DFT results

According to PBEsol, Bi<sub>3</sub>La<sub>6</sub>PSe<sub>2</sub> (C2/m, no. 12) has a volume of 31.0 Å³ per atom.
According to PBEsol, SnHg3Se4 (I-42m) (+1% uniaxial strain along [100]) has an energy relative to the unstrained cell of 0.115 meV/atom and a uniaxial stress, positive in tension of 0.129 GPa.
At the GW (G₀W₀@PBEsol) level, Tl3AsSe3 (R3m) (+0.75% uniaxial strain along [1-100]) shows a calculated smallest direct gap of 0.705 eV. Experiment gives unstrained Tl3AsSe3 (R3m) a band gap of 1.3 eV.
According to TPSS, 3R-CuScO<sub>2</sub> has a volume of 13.0 Å³ per atom. In the lab, CuScO2 (R-3m) shows a volume of 12.75 Å³/atom (diffraction).